Calculated properties

Task: estimate the rMS-RPBEl result for Heusler NbNi2Sn.
Answer: calculated bandgap energy 0.00 eV
In the lab, it shows a band gap of 0 eV (a metal, no gap).

Q: What does HSE06 give for wurtsalt ZnZrN2 in P3m1 (at 5 GPa)?
A: The calculated bandgap energy is 3.19 eV.

Task: estimate the r²SCAN+rVV10 result for Na3NbS2Se2 in Fmm2.
Answer: average volume per atom 23.9 Å3/atom

Task: estimate the SevenNet-l3i5 (machine-learned potential) result for InGa4N5 in I-4m2.
Answer: incompressibility 163 GPa

Task: estimate the r²SCAN+SOC result for the strontium aluminum phosphide SrAl2P2 in R-3m.
Answer: average electron effective mass 0.36 m_0

Q: What does HSE06+D3(BJ) give for the hafnium titanium selenide Hf2TiSe6 in C2/m?
A: The calculated bandgap energy is 0.36 eV.

Task: estimate the SevenNet-0 (machine-learned potential) result for TaCo2Al in Fm-3m (-0.75% uniaxial strain along [110]).
Answer: average volume per atom 13.2 Å3/atom

Q: What does r2SCAN give for ZrRhCoAl intermetallic in F-43m (remark: not the ground state)?
A: The total magnetic moment per atom is 0.25 μB per atom.

Q: What does MACE-MPA-0 (machine-learned potential) give for Sc2GaAlN4 in I-4?
A: The lowest zone-center optical phonon frequency (negative if imaginary) is 196.5 1/cm.

Task: estimate the MACE-MPA-0 (machine-learned potential) result for Ti5Fe intermetallic in P4/mmm.
Answer: average volume per atom 15.8 Å3/atom

Q: What does MACE-MPA-0 (machine-learned potential) give for digallium pentatelluride in I4/m (+0.75% uniaxial strain parallel to [100])?
A: The average volume per atom is 33.0 Å3/atom.

Task: estimate the r2SCAN result for KLi2Sb in Amm2.
Answer: average electron effective mass 0.25 m_0

Task: estimate the PBEsol result for strontium aluminum niobate in I4/m.
Answer: isotropic shear modulus μ (Hill approximation) 91.08 GPa, Hill-averaged Young's modulus 233.5 GPa, stiffness matrix element C11 322.3 GPa, stiffness matrix element C12 83.50 GPa and stiffness matrix element C13 121.2 GPa

Task: estimate the PBEsol result for CdZn3S2Te2 in Pm.
Answer: transverse acoustic velocity v_T in polycrystalline form 2.123 km s⁻¹ and Debye temperature Θ_D from the average sound velocity 242.7 K

Q: What does PET-OMAD-S (machine-learned potential) give for Al5P3As2 in Imm2 (at 1 GPa)?
A: The average volume per atom is 21.1 Å3/atom.

Q: What does PBEsol+SOC give for the manganese iron silicide MnFe2Si in Fm-3m (biaxial ε_∥ = +0.8%, (110) plane)?
A: The total magnetic moment per atom is 0.75 μB per atom.
In the lab, unstrained MnFe2Si (Fm-3m) shows a saturation moment per atom of 0.575 μB (saturation magnetization).